DFT results

[HSE06] monoclinic Ni2VPO7 [Cm, No. 8], Pd(Ni) defect, substituted fraction x = 1/6: lattice constant a = 6.350 Å, lattice constant b = 8.441 Å, lattice constant c = 4.745 Å, change in volume per atom = 1.655 %
[HSE06] anatase TiO2, Bi(Ti) defect, substituted fraction x = 1/10: lattice constant a = 3.800 Å, lattice constant c = 9.834 Å, mean distance from the doped site to its 6 nearest neighbours = 2.146 Å, change in volume per atom = 4.753 %
[r2SCAN] triclinic In3Ga3P2As4 [P1, No. 1]: lattice constant a = 4.106 Å, lattice constant b = 7.140 Å, lattice constant c = 10.90 Å
[PBEsol] rhombohedral Gd7RuI12 [R-3, No. 148], La(Gd) defect (6-fold site), substituted fraction x = 1/14: lattice constant a = 15.48 Å, lattice constant c = 10.63 Å, mean distance from the doped site to its 6 nearest neighbours = 3.171 Å, change in volume per atom = -0.106 %
[r2SCAN] rock-salt ScS [Fm-3m], In substituting for Sc, 1 in 27: lattice constant a = 5.237 Å, mean distance from the doped site to its 6 nearest neighbours = 2.753 Å, change in volume per atom = 1.682 %
[r2SCAN] monoclinic Mg2HfZrN4 [P2/m, No. 10], Y(Zr) defect, substituted fraction x = 1/4: lattice constant a = 5.458 Å, lattice constant b = 3.216 Å, lattice constant c = 5.576 Å, mean distance from the doped site to its 6 nearest neighbours = 2.315 Å, change in volume per atom = 1.448 %
[r2SCAN] monoclinic SrCu3Ge2 [C2/m, No. 12]: lattice constant a = 15.71 Å, lattice constant b = 4.072 Å, lattice constant c = 7.254 Å, density = 6.640 g/cm³, mean distance to the nearest neighbour = 2.557 Å, β of the conventional cell = 114.1 °
[PBEsol] MnCo2Al [P4/mmm]: lattice constant a = 3.958 Å, lattice constant c = 2.842 Å
[r2SCAN+D3(BJ)] monoclinic HfS3 [P21/m, No. 11]: lattice constant a = 5.098 Å, lattice constant b = 3.594 Å, lattice constant c = 8.976 Å; vs experiment: a = 5.114, b = 3.608, c = 8.974 Å (monoclinic ZrSe3-type, powder XRD, on the paper's own axes)
[PBEsol] triclinic Pb3CdSn2S6 [P-1, No. 2]: lattice constant a = 4.099 Å, lattice constant b = 8.193 Å, lattice constant c = 9.136 Å
[r2SCAN] Co2AlGe [Fm-3m], Si substituting for Al, 1 in 8: lattice constant a = 5.682 Å, mean distance from the doped site to its 8 nearest neighbours = 2.391 Å, change in volume per atom = -0.297 %
[PBEsol] Nd2Ru2O7 [I41/amd], N substituting for O (next to 4 Nd), 1 in 28: lattice constant a = 7.213 Å, lattice constant c = 10.20 Å, mean distance from the doped site to its 4 nearest neighbours = 2.183 Å, change in volume per atom = -0.144 %
[PBEsol] monoclinic Pb4Sn3S7 [C2, No. 5], Ga(Pb) defect (site 3 of 4), substituted fraction x = 1/8: lattice constant a = 7.088 Å, lattice constant b = 28.66 Å, lattice constant c = 4.086 Å, mean distance from the doped site to its 6 nearest neighbours = 2.790 Å, change in volume per atom = -2.118 %
[r2SCAN] Cu3BiSe4 [I-42m], Zr substituting for Bi, 1 in 4: lattice constant a = 5.705 Å, lattice constant c = 11.37 Å, mean distance from the doped site to its 4 nearest neighbours = 2.573 Å, change in volume per atom = -1.023 %
[r2SCAN] Au2AgZn4 [C2/m]: lattice constant a = 7.565 Å, lattice constant b = 4.390 Å, lattice constant c = 7.430 Å, density = 10.88 g/cm³, mean distance to the nearest neighbour = 2.598 Å, mean distance from Au to its 11 nearest neighbours = 2.776 Å
[r2SCAN] tetragonal ZrPt5Sb [P4/mmm, No. 123], Ta(Zr) defect, substituted fraction x = 1/4: lattice constant a = 4.007 Å, lattice constant c = 7.691 Å, mean distance from the doped site to its 12 nearest neighbours = 2.797 Å, change in volume per atom = -0.444 %
[r2SCAN] TiWCoPt [Pmmm], Pb substituting for Pt, 1 in 8: lattice constant a = 3.677 Å, lattice constant b = 3.916 Å, lattice constant c = 3.949 Å, mean distance from the doped site to its 12 nearest neighbours = 2.794 Å, change in volume per atom = 1.600 %
[HSE06] monoclinic CaY2Se4 [P2/m, No. 10]: lattice constant a = 7.035 Å, lattice constant b = 4.130 Å, lattice constant c = 7.205 Å
[r2SCAN] tetragonal Ta4Ir5Zn [P4/mmm, No. 123]: lattice constant a = 2.901 Å, lattice constant c = 18.33 Å, density = 18.84 g/cm³, mean distance to the nearest neighbour = 2.735 Å, shortest distance between two atoms = 2.644 Å
[HSE06] wurtzite-derived Mg2PN3, Pd(Mg) defect, substituted fraction x = 1/12: lattice constant a = 9.781 Å, lattice constant b = 5.693 Å, lattice constant c = 4.651 Å, mean distance from the doped site to its 4 nearest neighbours = 2.138 Å, change in volume per atom = 0.431 %
[r2SCAN] C11b Cr2Al, Cd(Al) defect, substituted fraction x = 1/9: lattice constant a = 2.941 Å, lattice constant c = 8.719 Å, mean distance from the doped site to its 14 nearest neighbours = 2.776 Å, change in volume per atom = 1.776 %
[PBEsol] hexagonal La5CuBi3 [P63/mcm, No. 193], Ca(La) defect (8-fold site), substituted fraction x = 1/20: lattice constant a = 9.678 Å, lattice constant c = 6.638 Å, mean distance from the doped site to its 8 nearest neighbours = 3.401 Å, change in volume per atom = -0.062 %
[r2SCAN] Sr3Pt7Au2 [C2/m]: lattice constant a = 9.554 Å, lattice constant b = 5.516 Å, lattice constant c = 9.544 Å
[r2SCAN] tetragonal VRh [P4/mmm, No. 123]: lattice constant a = 2.721 Å, lattice constant c = 3.632 Å, density = 9.501 g/cm³, mean distance to the nearest neighbour = 2.646 Å, mean distance from V to its 12 nearest neighbours = 2.671 Å; vs experiment: a = 2.749, c = 3.595 Å (diffraction)
[r2SCAN] 4H-GeC: lattice constant a = 3.225 Å, lattice constant c = 10.57 Å
[r2SCAN] Sn3Ge2 [Cm], As substituting for Ge (next to 3 Ge and 1 Sn), 1 in 12: lattice constant a = 14.56 Å, lattice constant b = 4.446 Å, lattice constant c = 10.71 Å, mean distance from the doped site to its 4 nearest neighbours = 2.617 Å, change in volume per atom = 0.585 %
[r2SCAN] cubic antiperovskite Ca3GeO, Na(Ca) defect, substituted fraction x = 1/24: lattice constant a = 4.708 Å, change in volume per atom = -0.521 %
[r2SCAN] orthorhombic LiAlSi2O6 [C222, No. 21]: lattice constant a = 5.244 Å, lattice constant b = 9.072 Å, lattice constant c = 5.469 Å
[r2SCAN] tetragonal YCu6Ge2 [P4/mmm, No. 123], Ga(Ge) defect, substituted fraction x = 1/8: lattice constant a = 4.037 Å, lattice constant c = 7.975 Å, mean distance from the doped site to its 5 nearest neighbours = 2.410 Å, change in volume per atom = 0.054 %
[r2SCAN] cubic LaRhSi [P213, No. 198], Ge(Si) defect, substituted fraction x = 1/8: lattice constant a = 6.404 Å, mean distance from the doped site to its 3 nearest neighbours = 2.406 Å, change in volume per atom = 0.525 %
[r2SCAN] trigonal RuCu3Al6 [P3m1, No. 156]: lattice constant a = 4.124 Å, lattice constant c = 10.09 Å
[r2SCAN] HfZrTaS6, Br substituting for S (next to 1 Hf and 2 Zr) in a sheet, 1 in 18: lattice constant a = 3.558 Å, lattice constant b = 18.64 Å, height between the outermost atoms = 3.250 Å, mean distance from the doped site to its 3 nearest neighbours = 2.830 Å